DFT results

Task: estimate the r2SCAN result for scheelite VLuO4.
Answer: length of lattice vector a 4.983 Å, lattice constant c 11.01 Å, volumetric mass density 7.046 g/cm³, nearest-neighbor distance averaged over all atoms 1.825 Å, minimum distance from O to its nearest neighbors 1.729 Å and longest O–neighbour distance in the first coordination sphere 1.729 Å
As measured, VLuO4 (zircon-type, I41/amd) has a density of 6.266 g/cm³ (single crystal, 296 K, X-ray density, single-crystal X-ray diffraction).

Task: estimate the HLE17 result for PtFe8Pd (Cmmm).
Answer: net magnetization 2.25 μ_B/atom

Task: estimate the r2SCAN result for Cu2La2O5 (Pbam).
Answer: average volume per atom 12.4 Å³ per atom
As measured, it has a volume of 12.53 Å³/atom (diffraction).

Q: What does optB88-vdW give for CuInTe2 (I-42d)?
A: The average volume per atom is 31.9 Å³ per atom.
When it is measured, the volume is 29.33 Å³/atom (diffraction).